DFT results

Compound	Symmetry	System	Theory	Remark	Cell volume per atom [Å3/atom]	lab value
CdMg$_2$S$_3$SeZn	Cm	under biaxial strain of +2.4% in the (001) plane	DFT-PBEsol	-	23	-
CoMnNi$_2$	Pmmm	-	SevenNet-0 (machine-learned potential)	not the ground state	11	-
AlAu$_4$Ga$_3$O$_8$	P$\bar{3}$m1	-	DFT-PBE	-	12	-
BeCdHgTe$_3$	P3m1	-1.5% [1$\bar{1}$00] uniaxial strain	DFT-PBE	-	31	-
Ge$_2$PbSeTe$_2$	P1	-	PET-OMat-S (machine-learned potential)	-	30	-
TlSe-type InGaSe2	I4/mcm	-4.5% biaxial strain in the (100) plane	DFT (LDA)	-	23	-
BiClTe	P6$_3$mc	under biaxial strain of +2% in the (0001) plane	PET-MAD-S 1.6+D3(BJ) (machine-learned potential)	-	33	-
CuCdC2O6	R-3	-	DFT-PBE	-	11	-
Cu2MgHfSe4	P-3m1	-	DFT-PBE	-	25	-
Ge2Ga2O5	P-3m1	-	rev-vdW-DF2	-	12	-
Pd3Cd3As2	Pm	-	PET-OMAD-S (machine-learned potential)	doubtful: it relaxed to a cell whose proportions differ from the given one's by over 8%	18	-
O$_8$SiSn$_3$	Immm	under biaxial strain of +1.5% in the (001) plane	DFT-PBE	-	12	-
AsBInN	R3m	-	DFT-PBE	-	15	-
Al$_5$C$_6$Ga$_5$N$_2$	P3m1	-	PET-OMat-S (machine-learned potential)	-	12	-
O$_6$ThTi$_2$	C2/c	-0.5% [010] uniaxial strain	PET-MAD-S 1.6 (machine-learned potential)	-	12	unstrained O6ThTi2 (C2/c): volume 12.07 Å³/atom (diffraction)
CuF	I4/mmm	-	DFT-r2SCAN	-	12	-
Ca2TaTiO6	P4/mmm	at 2.5 GPa	SevenNet-l3i5 (machine-learned potential)	-	12	-
orthorhombic Cl$_2$Pb	-	under biaxial strain of +1.5% in the (001) plane	DFT-PBEsol	-	26	unstrained Cl2Pb (Pnma): volume 25.91 Å³/atom (diffraction)
Sb$_2$Se$_2$Te	R$\bar{3}$m	under biaxial strain of -1% in the (0001) plane	PET-MAD-S 1.6+D3(BJ) (machine-learned potential)	-	28	unstrained Sb2Se2Te (R3m): volume 28.79 Å³/atom (diffraction)
AlGaIn2O6	R3, rhombohedral	+3% (0001) biaxial strain	RPBE	-	12	-
MoO$_5$Re	Cc	-	DFT-PBE	-	12	-
MgCdS2	R-3m	+1.5% biaxial strain in the (0001) plane	PET-OMat-S (machine-learned potential)	-	20	-
AlAs$_6$Ga$_7$N$_2$	R3	-	DFT-PBEsol	-	18	-
GaAl5N4As2	P3m1	+1.5% biaxial strain in the (0001) plane	PET-OMAD-S (machine-learned potential)	-	14	-
AgMo	Cmmm	-	PET-OMAD-S (machine-learned potential)	-	16	-
GeO$_8$Si$_3$	P$\bar{4}$	under biaxial strain of +1.5% in the (001) plane	PW91	-	15	-
Ba$_3$HfO$_9$Sn$_2$	P$\bar{3}$m1	-	SevenNet-l3i5 (machine-learned potential)	-	15	-
CrPrSe$_3$	Pm$\bar{3}$m	-	DFT-PBEsol	-	22	-
HfN$_4$Nb$_2$Ta	P3m1	P3m1-ordered, unlike-pair fraction 10%	DFT-r2SCAN	-	11	-
Ge$_3$Si$_5$Sn$_2$	R3m	under biaxial strain of +1.5% in the (0001) plane	MACE-MPA-0 (machine-learned potential)	-	24	-
AlGaN$_2$	P3m1	+1% [0001] uniaxial strain	revPBE+D3(BJ)	-	11	-
Al$_2$Ga$_2$O$_8$Si	C2/m	-	DFT-PBE	-	10	-